Simulation summary

Calculations on Ti on the Nb site (site 3 of 3) in niobium selenide NbSe2 in P-6m2, No. 187 (1 of 12 replaced) with rVV10 yield an a-axis lattice constant of 3.515 Å, a unit cell dimension c of 25.49 Å, an average nearest-neighbor distance at the 6-coordinate dopant site of 2.617 Å and a relative change in mean atomic volume of 0.198 %. With r2SCAN, we obtain for Mg on the Sr site in strontium osmium hydride Sr2OsH6 in Fm-3m, No. 225 (1 of 8 replaced) an a-axis lattice constant of 7.513 Å, an average nearest-neighbor distance at the 12-coordinate dopant site of 2.596 Å and a relative change in mean atomic volume of -4.022 %. Calculations on C1 Ge1 Mn3 in R-3m, No. 166 with r2SCAN yield an a-axis lattice constant of 5.709 Å and a unit cell dimension c of 6.989 Å. When HgSe (F-43m) is measured, a = 6.08 Å (zincblende). With r2SCAN, we obtain for tiemannite (HgSe) an a-axis lattice constant of 6.183 Å. Calculations on Cl1 I1 Pd1 Se1 in P-1, No. 2 with r2SCAN+rVV10 yield an a-axis lattice constant of 4.112 Å, a unit-cell parameter b of 6.602 Å, a unit cell dimension c of 8.606 Å, a ρ_calc of 5.388 g/cc, an average nearest-neighbor distance ⟨d_NN⟩ of 2.451 Å and an average interlayer spacing of 7.989 Å. With r2SCAN, we obtain for P on the Te site in silver mercury gallium telluride AgHg2GaTe4 in I-42m, No. 121 (1 of 16 replaced) an a-axis lattice constant of 6.383 Å, a unit cell dimension c of 12.66 Å, an average nearest-neighbor distance at the 4-coordinate dopant site of 2.430 Å and a relative change in mean atomic volume of -2.472 %. Calculations on In2Al2PAs3 in Amm2 with r2SCAN yield an a-axis lattice constant of 4.117 Å, a unit-cell parameter b of 8.258 Å and a unit cell dimension c of 11.69 Å. Calculations on Er on the Ta site in tantalum oxide Ta2O5 in Cmmm, No. 65 (1 of 12 replaced) with PBEsol yield an a-axis lattice constant of 3.866 Å, a unit-cell parameter b of 13.09 Å, a unit cell dimension c of 3.887 Å, an average nearest-neighbor distance at the 6-coordinate dopant site of 2.128 Å and a relative change in mean atomic volume of 2.002 %. In experiments on NiGe (Pnma), a = 5.4, b = 3.45, c = 5.85 Å (powder, X-ray diffraction, on the paper's own axes). With r2SCAN, we obtain for MnP-type NiGe an a-axis lattice constant of 5.326 Å, a unit-cell parameter b of 3.433 Å, a unit cell dimension c of 5.807 Å, a ρ_calc of 8.213 g/cc, an average nearest-neighbor distance ⟨d_NN⟩ of 2.324 Å and a shortest interatomic contact of 2.324 Å. With r2SCAN, we obtain for Cl on the S site in scandium zinc sulfide Sc4ZnS2 in P2_1/m, No. 11 (1 of 8 replaced) an a-axis lattice constant of 3.655 Å, a unit-cell parameter b of 12.54 Å, a unit cell dimension c of 6.254 Å, an average nearest-neighbor distance at the 6-coordinate dopant site of 2.614 Å and a relative change in mean atomic volume of 0.019 %. Calculations on the cobalt vanadium sulfide CoVS3 in P2_1/m, No. 11 with r2SCAN+rVV10 yield an a-axis lattice constant of 5.934 Å, a unit-cell parameter b of 3.268 Å and a unit cell dimension c of 7.958 Å. Calculations on Cd substituting for Al (site 1 of 3) in In2Ga3Al3N8 in R3m (11.1% Cd) with r2SCAN yield an a-axis lattice constant of 3.038 Å, a unit cell dimension c of 59.86 Å, an average nearest-neighbor distance at the 6-coordinate dopant site of 2.265 Å and a relative change in mean atomic volume of 2.238 %.